Calculations on hcp Re [P6₃/mmc] with r²SCAN yield a volume of 14.7 Å³/atom. When it is measured, the volume is 14.71 Å³/atom (diffraction). With rev-vdW-DF2, we obtain for Sr2Sb2Te3 [R-3m] a volume of 39.5 Å³/atom. With r2SCAN+rVV10, we obtain for Bi₂CdHfS₆ [Pbcn] (non-spin-polarized) a volume of 22.8 Å³/atom. With r2SCAN+rVV10, we obtain for AcMgAgSb2 [P3m1] a volume of 29.6 Å³/atom. With r2SCANh, we obtain for MgScHfTiO₆ [R3] a volume of 11.2 Å³/atom. With r²SCAN, we obtain for BaMoAgP3 [P-1] a volume of 21.0 Å³/atom. Calculations on TiMn₂Rh [Cmcm] with r²SCAN yield a volume of 14.5 Å³/atom. Calculations on ZrSnO₃ [R-3c] with r2SCAN+rVV10 yield a volume of 13.8 Å³/atom.